DFT results

Task: estimate the hybrid DFT (HSE06) result for Pb_Pt in Pt2Al3 (P-3m1, trigonal) (1 of 18 replaced) (remark: doubtful).
Answer: substitution energy 4.7 eV

Task: estimate the DFT (r2SCAN) result for the AgCuAu2Sn2(100) surface (Immm, orthorhombic) (t_film = 6.0 Å).
Answer: work function 4.5 eV

Q: What does DFT (PBEsol) give for neutral O_i in Sn2Si4CGe5 (R3, rhombohedral) (24-atom host supercell)?
A: The density of states within about 0.4 eV of the Fermi level is 0.141 states/eV per atom.

Q: What does DFT (r2SCAN) give for Bi_Te in Sn3Te2S2 (P-1, triclinic) (1 of 10 replaced)?
A: The lattice constant a is 4.102 Å, the lattice constant b is 6.935 Å, the lattice constant c is 7.883 Å, the mean distance from the doped site to its 5 nearest neighbours is 3.159 Å and the change in volume per atom is -0.145 %.

Task: estimate the r2SCAN+SOC result for Mg2AuGa2 (C2/m, monoclinic).
Answer: density of states within about 0.4 eV of the Fermi level 0.282 states/eV per atom

Task: estimate the DFT (LDA) result for a neutral In vacancy (site 2 of 2) in AgCuIn4 (Cccm) (36-atom cell, from the pure elements) (remark: doubtful: it includes the strain energy of another functional's geometry).
Answer: formation energy 0.9 eV

Task: estimate the DFT (r2SCAN) result for La2Ni3Si2 (C2/m, monoclinic).
Answer: volume 18 Å³ per atom
In the lab, La2Ni3Si2 (P21/c) shows a volume of 18.65 Å³/atom (293 K, diffraction).

Task: estimate the hybrid DFT (HSE06) result for Bi substituting for Mg in MgCuSnS4 (Imma) (1 in 4).
Answer: density of states within about 0.4 eV of the Fermi level 0.366 states/eV per atom

Q: What does DFT (PBEsol) give for Al_Si (next to 1 C) in Si6CGe5 (C222, orthorhombic) (1 of 12 replaced) (remark: doubtful)?
A: The substitution energy is 0.0 eV.

Q: What does DFT (r2SCAN) give for the TiCo2Sn(110) surface (P4/mmm, tetragonal) (t_film = 6.5 Å)?
A: The net magnetic moment is 0.4 μB per atom.

Q: What does DFT (r2SCAN) give for Pd3Se2 (Cmcm, orthorhombic)?
A: The lattice constant a is 3.594 Å, the lattice constant b is 12.27 Å and the lattice constant c is 7.815 Å.

Q: What does PBEsol+SOC give for the (0001) surface of UPt3 (P63/mmc) (5.0 Å film) (remark: doubtful)?
A: The work function is 4.6 eV.